TiPdSi (titanium palladium silicide) in F-43m was studied in PET-OMAD-S (machine-learned potential), where its formation energy equals -0.7 eV atom⁻¹. the Rh-Pt-Zn-Cd compound Rh3Pt6Zn2Cd in C2/m was studied in BLYP, where its volume equals 16 Å³/atom. Within HSE06, ScIn2AlN4 (scandium indium aluminum nitride) in Cmmm (-2% uniaxial strain parallel to [001]) is found to have a calculated bandgap of 2.2 eV. GaAlNSb in P-4m2 was studied in LAK, where its DOS within ~0.2 eV of EF equals 0.287 states/eV per atom. Al4BNP4 in R3m was studied in PET-OMat-S (machine-learned potential), where its formation energy equals -0.5 eV atom⁻¹. Within PBEsol, the Mo-Ni compound MoNi5 in Cmmm (under 8 GPa pressure) is found to have a volume of 11 Å³/atom. Within WC, Li2PbGeS4 in I-42m is found to have a volume of 21 Å³/atom. Y2W2O9 (yttrium tungsten oxide) in P-1 was studied in r²SCAN (remark: doubtful: it includes the strain energy of another functional's geometry), where its formation energy equals -3.0 eV atom⁻¹. Within PBEsol, Na2AuCuSe2 (sodium gold copper selenide) in C2/m is found to have a hole eff. mass (directional harmonic avg.) of 0.775 mₑ. LiAg2Al3O6 (lithium silver aluminum oxide) in C2/m was studied in MACE-MPA-0 (machine-learned potential), where its G_Hill equals 57.54 GPa, its E_VRH equals 152.2 GPa, its ν (Hill average) equals 0.323, its longitudinal sound speed in the polycrystalline material equals 6.654 km/s, its S-wave velocity of the polycrystalline material equals 3.403 km/s and its elastic Debye temperature θD equals 508.4 K. Within vdW-DF-cx, 3R-molybdenum(IV) selenide in R3m (under biaxial strain of +1.2% in the (0001) plane) is found to have a volume of 21 Å³/atom. Fe6GaGe (iron gallium germanide) in P4/mmm was studied in HISS, where its net magnetic moment μ equals 2.3 μB per atom. Within PBEsol, hexagonal lanthanum(III) oxide is found to have a volume of 16 Å³/atom. In experiments on La2O3 (Ia-3), the volume is 18.62 Å³/atom (diffraction). Al4BNAs4 in R3m was studied in PBEsol, where its volume equals 18 Å³/atom. Mg3CaO4 (magnesium calcium oxide) in Pmmm was studied in PET-OMAD-S (machine-learned potential), where its volume equals 11 Å³/atom. In2Al3As3Sb2 in Imm2 was studied in EV93, where its calculated bandgap equals 0.8 eV. Within WC, FeGa2Si (iron gallium silicide) in P6_3/mmc (under biaxial strain of -3.6% in the (0001) plane, other dimensions fixed) is found to have a DOS within ~0.2 eV of EF of 0.386 states/eV per atom, a strain-induced change in total energy of 47.54 meV/atom and an average in-plane stress (tensile positive) of -17.39 GPa. TlMgGaI2Br4 in C2 was studied in HSE06, where its calculated bandgap equals 2.8 eV. Sr2Ir2GaSi (strontium iridium gallium silicide) in P4mm was studied in PBEsol, where its compression modulus equals 51 GPa. La2Sn2Te (lanthanum tin telluride) in R-3m was studied in HSE06, where its volume equals 32 Å³/atom. Within OFR2, Hf2PtSe3STe2 in Cm (under biaxial strain of +3% in the (001) plane, other dimensions fixed) is found to have a calculated bandgap of 0.3 eV. NaSrSCl in R3m was studied in PET-OMat-S (machine-learned potential), where its formation energy equals -2.0 eV atom⁻¹. In2GaAlSb4 (indium gallium aluminum antimonide) in P3m1 was studied in HSE06, where its volume equals 32 Å³/atom. Within HISS, LiRu2Si in Fm-3m is found to have a wavenumber of the lowest-lying optical phonon at the Brillouin zone centre (negative if imaginary) of 160.3 cm-1.